Calculated properties

r2SCAN predicts that a (010)-oriented surface of monoclinic Al2Si2O7 in C2/m, monoclinic (film thickness 8.1 Å) has a computed minimum vertical band gap of 5.352 eV.
HISS predicts that a (100)-oriented surface of orthorhombic ZnSrOTe in Cmc21, orthorhombic (film thickness 8.5 Å) has a computed minimum vertical band gap of 3.551 eV.
PBEsol predicts that a (010)-oriented surface of monoclinic Zn2SnCs2Te4 in C2/m, monoclinic (film thickness 4.5 Å) has a computed minimum vertical band gap of 1.439 eV.
HISS gives a (010)-oriented surface of monoclinic Cd3SeTe2 in Cc, monoclinic (film thickness 20.2 Å) a computed minimum vertical band gap of 2.056 eV.
GW (G0W0@r²SCAN) predicts that a (100)-oriented surface of monoclinic BiAgBaS3 in P21/m, monoclinic (film thickness 8.2 Å) has a computed minimum vertical band gap of 1.549 eV.
r2SCAN predicts that a (010)-oriented surface of monoclinic HfTlS2F in P21/m, monoclinic (film thickness 3.6 Å) has a computed minimum vertical band gap of 2.476 eV.
mBEEF gives a 2D sheet of trigonal InAgP2Se6 in P-31c, trigonal (1 monolayer) a computed minimum vertical band gap of 1.702 eV.
HSE06 predicts that a sheet of SnGeS3 in P21/c (1 layer) has a computed minimum vertical band gap of 2.731 eV and a directionally averaged hole effective mass (harmonic mean) of 1.657 m_0. When bulk SnGeS3 (P21/c) is measured, the band gap is 2.23 eV.
HISS+SOC predicts that monoclinic MoBaO4 in P21/m, monoclinic has a computed minimum vertical band gap of 6.592 eV. When MoBaO4 (scheelite, I41/a) is measured, the optical gap is 4.5 eV (powder, ball-milled 5 h at 500 rpm, crystallite size 24 nm, UV-Vis absorption).
r2SCAN predicts that the (010) surface of CsRbPb2Bi2 in Imm2 (7.0 Å film) has a computed minimum vertical band gap of 1.018 eV.
HSE06 gives the (11-20) surface of LiSrP in P63/mmc (10.9 Å film) a computed minimum vertical band gap of 1.557 eV.
HSE06 predicts that a (100)-oriented surface of monoclinic Ag2B2SSe3 in C2, monoclinic (film thickness 13.5 Å) has a computed minimum vertical band gap of 2.739 eV.
HSE06 predicts that a (001)-oriented surface of cubic HfCdF6 in Fm-3m, cubic (film thickness 4.2 Å) has a computed minimum vertical band gap of 6.352 eV.
HSEsol predicts that a 2D sheet of monoclinic PoHgSe2 in C2/m, monoclinic (3 ML) has a computed minimum vertical band gap of 1.185 eV.
HISS gives a (0001)-oriented surface of rhombohedral LuYO3 in R-3, rhombohedral (film thickness 5.0 Å) a computed minimum vertical band gap of 4.168 eV.
r2SCAN predicts that a (010)-oriented surface of monoclinic Ga3InN3As in Cm, monoclinic (film thickness 5.2 Å) has a computed minimum vertical band gap of 0.824 eV.